formula, symmetry, method, remark, result, experiment
Mn5Br6Cl6, P1, r2SCAN+rVV10, -, highest magnetic moment on any atom 4.38 μB; magnetization 0.63 T; FM stabilisation energy against the most favourable competing order 0.0 meV per magnetic atom, -
MnC2O5, Fd-3m, r2SCAN+U+rVV10, -, highest magnetic moment on any atom 4.42 μB; magnetization 0.86 T; FM stabilisation energy against the most favourable competing order 1 meV per magnetic atom, -
GdCr2GeAs, I4mm, r²SCAN, -, highest magnetic moment on any atom 7.07 μB; abs((N_↑ − N_↓)/(N_↑ + N_↓)) at EF 8 %, -
6H-Ba3Fe2TeO9, -, r2SCAN+U, -, highest magnetic moment on any atom 3.91 μB; magnetization 0.00 T; FM stabilisation energy against the most favourable competing order -23 meV per magnetic atom, -
CoMnF4, Cm, r2SCAN+U, -, highest magnetic moment on any atom 4.27 μB; magnetization 0.00 T; FM stabilisation energy against the most favourable competing order -14 meV per magnetic atom, -
NiS2, Pnnm, r²SCAN, -, highest magnetic moment on any atom 1.28 μB; magnetization 0.00 T; FM stabilisation energy against the most favourable competing order -133 meV per magnetic atom, "NiS2 (Pa-3): ordered moment = 1.17 μB (for Ni, 4.2 K, neutron powder diffraction)"
U4MoSi3, I4/mcm, r²SCAN, -, highest magnetic moment on any atom 1.81 μB; magnetization 0.00 T; abs((N_↑ − N_↓)/(N_↑ + N_↓)) at EF 0.0 %; FM stabilisation energy against the most favourable competing order -31 meV per magnetic atom, -
Ti2CuC, P63/mmc, r²SCAN, -, highest magnetic moment on any atom 0.09 μB; magnetization 0.11 T; abs((N_↑ − N_↓)/(N_↑ + N_↓)) at EF 27 %; FM stabilisation energy against the most favourable competing order 2 meV per magnetic atom, -
CeNi5Si3, Cmcm, r²SCAN, the magnetic order is undecided, highest magnetic moment on any atom 0.89 μB; magnetization 0.00 T; abs((N_↑ − N_↓)/(N_↑ + N_↓)) at EF 0.0 %; FM stabilisation energy against the most favourable competing order -4 meV per magnetic atom, -
Rb3Cu4F12, I4mm, r²SCAN, the magnetic order is undecided, highest magnetic moment on any atom 1.06 μB; magnetization 0.22 T; abs((N_↑ − N_↓)/(N_↑ + N_↓)) at EF 100 %; FM stabilisation energy against the most favourable competing order 0.0 meV per magnetic atom, -
Cr2O3F, P1, r2SCAN+U, -, highest magnetic moment on any atom 2.32 μB; FM stabilisation energy against the most favourable competing order 14 meV per magnetic atom, -
Rb6Cr5S8, I4mm, r²SCAN, the magnetic order is undecided, highest magnetic moment on any atom 3.13 μB; magnetization 0.09 T, -
Cr2MnP, I-42m, PBE, -, highest magnetic moment on any atom 1.19 μB; magnetization 0.35 T; abs((N_↑ − N_↓)/(N_↑ + N_↓)) at EF 14 %; FM stabilisation energy against the most favourable competing order 23 meV per magnetic atom, -
ZnCoFe4O8, F-43m, r2SCAN+U, -, highest magnetic moment on any atom 4.01 μB; magnetization 1.31 T; FM stabilisation energy against the most favourable competing order -57 meV per magnetic atom, "Co0.5Zn0.5Fe2O4 (alloy, Fd-3m): saturation moment per atom = 0.8286 μB (nanostructure, 4 K, VSM to 10 T)"
α-Cu3V2O8, P-1, r²SCAN, -, highest magnetic moment on any atom 0.67 μB; magnetization 0.00 T; FM stabilisation energy against the most favourable competing order -11 meV per magnetic atom, -
NiGeTeO6, R3, r²SCAN, -, highest magnetic moment on any atom 1.62 μB; magnetization 0.24 T; FM stabilisation energy against the most favourable competing order 0.0 meV per magnetic atom, -
YFe6Ga6, Immm, r²SCAN, -, highest magnetic moment on any atom 2.47 μB; magnetization 0.83 T; abs((N_↑ − N_↓)/(N_↑ + N_↓)) at EF 46 %, "YFe6Ga6 (alloy, I4/mmm): ordered moment = 1.68 μB (for Fe, 15 K, neutron powder diffraction), saturation moment per atom = 0.6615 μB (magnetization)"
FeN, P42/mmc, r²SCAN, -, highest magnetic moment on any atom 2.64 μB; magnetization 0.00 T; abs((N_↑ − N_↓)/(N_↑ + N_↓)) at EF 0.0 %; FM stabilisation energy against the most favourable competing order -17 meV per magnetic atom, -
Li11N4, Pm, r²SCAN, the magnetic order is undecided, highest magnetic moment on any atom 0.26 μB; magnetization 0.08 T; abs((N_↑ − N_↓)/(N_↑ + N_↓)) at EF 78 %; FM stabilisation energy against the most favourable competing order 2 meV per magnetic atom, -
TlCrCl3, C2/c, r2SCAN+U, -, highest magnetic moment on any atom 3.42 μB; magnetization 0.00 T; FM stabilisation energy against the most favourable competing order -30 meV per magnetic atom, -
RbMnBr3, P63/mmc, r2SCAN+rVV10, -, highest magnetic moment on any atom 4.45 μB; magnetization 0.00 T; FM stabilisation energy against the most favourable competing order -42 meV per magnetic atom, "ordered moment = 3.6 μB (CsNiCl3 type, for Mn, extrapolated to 0 K, neutron diffraction)"
UPtGa2, Cmcm, PBE, -, highest magnetic moment on any atom 2.09 μB; magnetization 0.00 T; abs((N_↑ − N_↓)/(N_↑ + N_↓)) at EF 0.0 %; FM stabilisation energy against the most favourable competing order -11 meV per magnetic atom, -
rhombohedral EuMo6S8, -, PBE, -, highest magnetic moment on any atom 6.60 μB; magnetization 0.27 T; abs((N_↑ − N_↓)/(N_↑ + N_↓)) at EF 33 %; FM stabilisation energy against the most favourable competing order 1 meV per magnetic atom, -
Ca2UMoO6, P21/c, r2SCAN+U, -, highest magnetic moment on any atom 1.71 μB; magnetization 0.35 T; FM stabilisation energy against the most favourable competing order 3 meV per magnetic atom, -